DFT results

| formula | symmetry | system | theory | remark | result | experiment |
|---|---|---|---|---|---|---|
| ThCdNAs | R-3m | -0.75% uniaxial strain along [11-20] | revPBE0+SOC | - | calculated minimum direct band gap 1.735 eV; strain energy 0.468 meV/atom; σ (uniaxial, tension positive) -0.942 GPa | - |
| CuPd2Pt3 | P-3m1 | - | OFR2 | - | calculated bandgap 0.00 eV | - |
| CSi9 | I-4 | - | DD-r2SCANH | - | calculated minimum direct band gap 1.632 eV | - |
| RuTa3 | Pm-3n | - | r2SCAN meta-GGA | - | electron-phonon interaction constant lambda 0.394; electron mean free path at 300 K 5.459 nm | - |
| Zn2MgSrGe2 | P-3m1 | -0.8% biaxial strain in the (0001) plane | DFT (PBEsol) | - | calculated bandgap 0.00 eV | - |
| bismuth(III) fluoride | Cmcm | - | HSE06+D3 | - | calculated bandgap 6.39 eV | - |
| Te3SeO8 | C2 | at 8 GPa | DFT (PBEsol) | - | minimum optical phonon frequency ω_min at the Γ point (imaginary modes negative) 63.47 cm⁻¹ | - |
| NiGeO3 | R-3 | - | r2SCAN meta-GGA | - | highest spin magnetic moment among all atomic sites 1.683 Bohr magnetons | - |
| MgGa2 | P6/mmm | - | HSE03 | - | calculated bandgap 0.00 eV | - |
| rhombohedral BaTiO3 | R3m | +0.8% biaxial strain in the (0001) plane | r2SCAN meta-GGA | - | strain energy 1.637 meV/atom; half-trace of the in-plane stress tensor (compression negative) 2.472 GPa | - |
| BaMgIn3 | I4mm | - | HSEsol | - | volume per atom 28.5 A^3/atom | - |
| BiIr2Zr2Sb | P-4m2 | - | optB88-vdW | without LO-TO splitting | highest phonon wavenumber at q = 0 (without LO–TO splitting) 214 cm⁻¹ | - |
| Ga2Fe2Ge | C2/m | - | DFT (PBEsol) | not the ground state | magnetization M 0.51 Bohr magnetons per atom | - |
| Au4MnHf | P4/mmm | at 8 GPa | r2SCAN meta-GGA | without LO-TO splitting | highest phonon wavenumber at q = 0 (without LO–TO splitting) 197 cm⁻¹ | - |
| La2BaS4 | Fd-3m | - | MACE-MPA-0+D3(BJ) (machine-learned potential) | - | compression modulus 44 GPa | - |
| Cs2SeI4 | I4/mmm | -1.5% biaxial strain in the (001) plane | r2SCAN+D4 | - | volume per atom 50.4 A^3/atom | - |
| ScLu3S3O4 | Amm2 | - | HSE06 hybrid DFT | - | E_form -2.96 eV atom⁻¹ | - |
| NiReB2 | Amm2 | - | DFT (PBEsol) | - | aggregate shear-wave velocity VS 3.296 km s⁻¹; Debye temperature from elastic constants 528.9 K | - |
| Hg3SSe2 | Imm2 | - | PBEsol+D3 | - | calculated bandgap 0.00 eV | - |
| ZnCsP | P-6m2 | - | MACE-MPA-0+D3(BJ) (machine-learned potential) | - | VRH shear modulus G 22.78 GPa; E_VRH 55.66 GPa; elastic stiffness coefficient c11 98.19 GPa; elastic stiffness coefficient c12 38.32 GPa; elastic stiffness coefficient c13 12.23 GPa; elastic stiffness coefficient c33 32.77 GPa | - |
| GaCu2ScO4 | P-3m1 | at 4 GPa | DD-RSH-CAM | - | calculated minimum direct band gap 4.735 eV | - |
| PrKS2 | R-3m | - | DFT (PBEsol) | - | volume per atom 26.8 A^3/atom | volume 27.77 Å³/atom (302 K, diffraction) |
| Ir5V3 | Amm2 | - | HSE06 hybrid DFT | - | E_form -0.58 eV atom⁻¹ | - |
| Pd5Hf | Cmmm | - | PET-OMat-S (machine-learned potential) | - | E_form -0.64 eV atom⁻¹ | - |